HSE06@PBE run on Pb7S2Se6Sn in Pm, #6 finished: calculated Eg^dir = 0.489 eV
WC run on S2SnZn in P-6m2, #187 finished: mh* (harmonic average over directions) = 1.258 m0
hybrid DFT (HSE06) run on NbOBrI, sheet finished: conduction band minimum below the vacuum level = 4.11 eV
DFT (LDA) run on ReSe6SnW in Cm, #8, (001) in-plane biaxial strain of +2%, no out-of-plane cell relaxation finished: calculated bandgap energy = 0.00 eV
DFT (LDA) run on AlBNSb in P-6m2, #187 finished: ΔEf = 0.25 eV atom⁻¹
DFT-PBE run on AsBi4 in I4/mmm, #139 (remark: without LO-TO splitting) finished: maximum zone-center phonon frequency (no LO-TO splitting) = 84 cm^-1
DFT (r2SCAN) run on Sb2SrZn2 in P-3m1, #164, uniaxial strain ∥ [11-20]: +3% finished: strain averaged over the two transverse directions = -0.729 %
DFT-PBE run on Al3AsSb2 in P3m1, #156 finished: c13 = 27.60 GPa, c33 = 108.8 GPa, c44 = 27.75 GPa
SevenNet-0 (machine-learned potential) run on LuO8ScTa2 in Imm2, #44 finished: mean atomic volume = 12.6 Å³/atom
DFT-PBEsol run on Zr3N2O3 in Cmcm, +1% uniaxial strain along [001] finished: maximum distance from Zr to its first-shell neighbors = 2.327 angstrom, strain averaged over the two transverse directions = -0.241 %
DFT-PBE run on ordered AlP0.25As0.75 in Cm, #8, in the Ga4PAs3 lattice finished: mh* (harmonic average over directions) = 0.254 m0
DFT (LDA) run on Al2As3In2N in R3m, #160 finished: calculated bandgap energy = 0.00 eV
DFT-PBE run on HfO6RuSr2 in I4/m, #87, (001) biaxial strain, ε = +1% finished: magnetic moment = 0.20 Bohr magnetons per atom
DFT-PBE run on In2N5Sc2Y in R-3m, #166, (0001) biaxial strain, ε = -0.8% finished: mh* (harmonic average over directions) = 0.420 m0
PBE+rVV10L+U run on O8Si3Zr in C2, #5 finished: calculated bandgap energy = 5.12 eV
DFT-PBE run on Co2FeNi in P4mm, #99, in the FeCo2Pd lattice finished: magnetic moment = 1.69 Bohr magnetons per atom
DFT-PBE run on Re3B in Cmcm, +2% uniaxial strain along [100] finished: a-axis lattice constant = 2.961 angstrom, length of lattice vector b = 9.349 angstrom, lattice parameter c = 7.293 angstrom, crystallographic density Dx = 18.74 g/cm³, average nearest-neighbor distance ⟨dNN⟩ = 2.245 angstrom, shortest bond length from B to its first coordination sphere = 2.230 angstrom; vs measured: Re3B (Cmcm): a = 2.89, b = 9.313, c = 7.258 Å (diffraction, on the paper's own axes); unstrained Re3B (Cmcm): density = 19.355 g/cm³ (X-ray)
MACE-MPA-0 (machine-learned potential) run on CaHfO6PbZr in F-43m, #216 finished: mean atomic volume = 14.4 Å³/atom
DFT-PBEsol run on BaSe3 in P-42_1m, #113, (001) in-plane biaxial strain of +2.25%, no out-of-plane cell relaxation finished: lowest zone-centre optic mode frequency (negative when imaginary) = 52.51 cm^-1
MACE-MPA-0 (machine-learned potential) run on GeIn6S in P-6m2, #187, pressurized to 1.5 GPa finished: mean atomic volume = 29.6 Å³/atom
DFT-PBE run on Ge2NiPd in Pmc2_1, #26 finished: electronic DOS in a window of about ±0.2 eV centered on the Fermi energy = 0.300 states/eV per atom
SevenNet-0 (machine-learned potential) run on CaCu5-type Cu5Gd, uniaxial strain ∥ [11-20]: +1% finished: strain energy per atom = 0.418 meV per atom, uniaxial tensile stress (negative in compression) = 0.883 GPa
DFT-PBE run on WCoSi in Amm2 finished: maximum distance from Co to its first-shell neighbors = 2.786 angstrom
DFT (r2SCAN) run on AlN3ScY in Imm2, #44, pressurized to 4 GPa finished: calculated Eg^dir = 1.479 eV
DFT-PBEsol run on ordered Sc0.5Ga0.5N in P-4m2, #115 finished: calculated bandgap energy = 1.90 eV
PBE+D3(BJ) run on ordered W0.5Mo0.5S2 in P-6m2, #187 finished: lowest zone-centre optic mode frequency (negative when imaginary) = 32.82 cm^-1, ε∞ (isotropic average) = 12.17
DFT-PBE run on Li3As in Fm-3m (remark: without LO-TO splitting) finished: maximum zone-center phonon frequency (no LO-TO splitting) = 373 cm^-1
DFT (r2SCAN) run on HfAl in P4/mmm finished: lowest zone-centre optic mode frequency (negative when imaginary) = 236.2 cm^-1
rVV10 run on S4SnZr in P2/m, #10 finished: bulk elastic modulus = 37 GPa
RPBE run on GaS, freestanding sheet finished: E_vac − E_VBM = 6.19 eV
MACE-MPA-0 (machine-learned potential) run on Co4Li2ScTa in R-3m, #166 (remark: without LO-TO splitting) finished: maximum zone-center phonon frequency (no LO-TO splitting) = 471 cm^-1
PET-OMat-S (machine-learned potential) run on VCo3Si8 in Cmmm (remark: doubtful: it relaxed to a cell whose proportions differ from the given one's by over 8%) finished: lowest zone-centre optic mode frequency (negative when imaginary) = -129.5 cm^-1